{"compound": "ScYO3", "space_group": "P3m1, no. 156", "method": "PW91", "calculated smallest direct gap [eV]": 3.961}
{"compound": "SbGaPAs", "space_group": "R3m, no. 160", "method": "DFT-PBE", "calculated smallest direct gap [eV]": 0.553}
{"compound": "cotunnite-type calcium hydride", "method": "HSE06@PBE", "calculated smallest direct gap [eV]": 5.009}
{"compound": "Zr3TiO8", "space_group": "P-43m, no. 215", "method": "PBE0", "calculated smallest direct gap [eV]": 5.930}
{"compound": "α-lithium oxide", "system": "under biaxial strain of +1.2% in the (110) plane", "method": "GW (G₀W₀@PBE)", "calculated smallest direct gap [eV]": 7.673}
{"compound": "scandium tantalate (ScTaO4)", "space_group": "P-4m2, no. 115", "system": "under an applied pressure of 1.5 GPa", "method": "DFT (LDA)", "calculated smallest direct gap [eV]": 2.898}
{"compound": "Li2SbNbO6", "space_group": "R3, no. 146", "method": "PBEsol0", "calculated smallest direct gap [eV]": 5.313}
{"compound": "B1 aluminum nitride", "method": "GW (G₀W₀@PBE)", "calculated smallest direct gap [eV]": 7.441, "experiment": "AlN (F-43m): smallest direct gap 5.93 eV (film, spectroscopic ellipsometry)"}
{"compound": "K2CdZnAs2", "space_group": "P-6m2", "method": "r2SCAN0", "calculated smallest direct gap [eV]": 1.339}
{"compound": "Si2GeO6", "space_group": "C2, no. 5", "method": "HSE06@PBE", "calculated smallest direct gap [eV]": 6.776}
{"compound": "Pb2ZrSnO6", "space_group": "Cm, no. 8", "method": "LAK", "calculated smallest direct gap [eV]": 3.252}
{"compound": "α-quartz silica", "space_group": "P3_221, no. 154", "system": "under uniaxial strain of +2.25% in the [0001] direction", "method": "DFT-r2SCAN", "calculated smallest direct gap [eV]": 6.600, "experiment": "unstrained SiO2 (P42/mnm): optical gap 8.75 eV (single crystal, 290 K, optical absorption threshold)"}
{"compound": "In2AlP2As", "space_group": "P3m1, no. 156", "method": "GW (G₀W₀@PBE)", "calculated smallest direct gap [eV]": 0.889}
{"compound": "KNaS", "space_group": "Pnma, no. 62", "method": "DFT-PBEsol", "calculated smallest direct gap [eV]": 2.564}
{"compound": "InAl5N6", "space_group": "Cm, no. 8", "system": "under biaxial strain of +2.4% in the (100) plane", "method": "DFT (LDA)", "calculated smallest direct gap [eV]": 2.631}
{"compound": "sulfur (S)", "space_group": "P3_121, no. 152", "method": "PBE+D3(BJ)", "calculated smallest direct gap [eV]": 2.041}